Simulation summary

compound, space group, case, measured, method, remark, calculated bandgap energy [eV]
LuCd4O(BO3)3, "Cm, No. 8", -, -, PBE0, -, 4.5
orthorhombic perovskite LaScO3, -, geometry optimized with r2SCAN, band gap = 6.0 eV (onset of optical conductivity), DFT-HSE06, -, 5.8
α-Ag3VO4, -, geometry optimized with r2SCAN, -, PBEsol with ACBN0's U's, -, 1.4
GdAs, "Fm-3m, No. 225", -, -, DFT-HSE06, -, 0.0
2-MnP4, "P-1, No. 2", -, "MnP4 (monoclinic 8-layer (8L), C2/c): band gap = 0.28 eV (single crystal, thermal gap, twice the resistivity activation energy, resistivity vs temperature)", revTPSS, -, 0.6
RbPb2Br5, "I4/mcm, No. 140", r2SCAN+rVV10 optimized structure, optical gap = 3.47 eV (polarized optical absorption edge), DFT-HSE06, -, 3.8
Bi2CdS4, C2/m, on the r2SCAN+rVV10 structure, -, TASK, -, 2.3
ottemannite Sn2S3, "Pnma, No. 62", -, band gap = 1.09 eV, DFT-r2SCAN, -, 1.0
Cs3Sb2Br9, P-3m1, -, band gap = 2.36 eV (trigonal), AM05, -, 1.9
Cs2TeI6, Fm-3m, on the r2SCAN+rVV10 structure, "optical gap = 1.59 eV (approximate, UV-visible diffuse reflectance)", DFT-HSE06, -, 1.8
Zn2P2S6, "C2/m, No. 12", r2SCAN+rVV10 optimized structure, optical gap = 3.4 eV, r2SCAN0, -, 4.2
PrAlO3, R-3c, -, -, revTPSS, 4f levels left out, 4.0
L21 Ru2VGe, -, -, -, optB86b-vdW, -, 0.0
marcasite-type OsP2, "Pnnm, No. 58", geometry optimized with r2SCAN, "optical gap = 1.2 eV (at 300 K, by optical reflectance, on a polycrystal)", DFT-HSE06, -, 1.4
rhombohedral CsGeCl3, R3m, -, -, PBE0, -, 3.8
K3CdB5O10, "P2_1/c, No. 14", -, -, HSEsol, it relaxed far from the starting structure, 5.5
vacancy-ordered double perovskite Rb2SnBr6, -, -, -, MS2, -, 1.8
α-quartz GeO2, P3121, -, "band gap = 6.6 eV (hexagonal, quartz type)", r2SCANh, -, 5.3
K3SmGa3B12S12I, "P6_322, No. 182", -, optical gap = 2.35 eV (diffuse reflectance), r2SCANh, 4f levels left out, 3.4
rock-salt EuTe, -, -, "band gap = 2.0 eV (NaCl type, 4f to 5d(t2g) conduction band)", DFT-PBE, -, 0.0
KSbSe2, P-1, -, -, PBE0, -, 2.5
InSb2S4Cl, "C2/m, No. 12", r2SCAN+rVV10 optimized structure, band gap = 1.8 eV (UV-vis diffuse reflectance), DD-r2SCANH with spin-orbit coupling, -, 2.3
In4(P2S6)3, "P2_1/c, No. 14", r2SCAN+rVV10 optimized structure, -, HLE17, -, 1.9
NaLuS2, "R-3m, No. 166", geometry optimized with r2SCAN, -, LC-ωPBE, -, 8.1
Y2Mo4O15, "P2_1/c, No. 14", geometry optimized with r2SCAN, "band gap = 3.5 eV (monoclinic, powder, UV-vis diffuse reflectance)", CAM-B3LYP, -, 8.0
T′-Nd2CuO4, "I4/mmm, No. 139", -, -, r2SCANh, 4f levels left out, 1.7
half-Heusler ZrNiSn, F-43m, on the r2SCAN structure, band gap = 0.46 eV (activation of high-temperature resistivity), r2SCANh, -, 0.9
hexagonal perovskite Ba5Ta4O15, -, geometry optimized with r2SCAN, "optical gap = 3.97 eV (hexagonal layered perovskite, powder, 298 K, UV-vis diffuse reflectance)", QSGW with the vertex, -, 5.9
CoBr2, "P-3m1, No. 164", at the r2SCAN+U+rVV10 geometry, "CoBr2 (P-3m1): band gap = 3.0 eV (film, 1 layer, scanning tunnelling spectroscopy)", LC-ωPBE, -, 8.7
cubic RbBH4, F-43m, -, -, DFT-HSE06, -, 7.4
Cs2Ag2TiS4, "P4_2/mcm, No. 132", r2SCAN+rVV10 optimized structure, band gap = 2.44 eV (optical absorption), G0W0@r2SCAN, -, 2.9
RbPSe6, "Pca2_1, No. 29", r2SCAN+rVV10 optimized structure, -, r2SCAN0, -, 3.5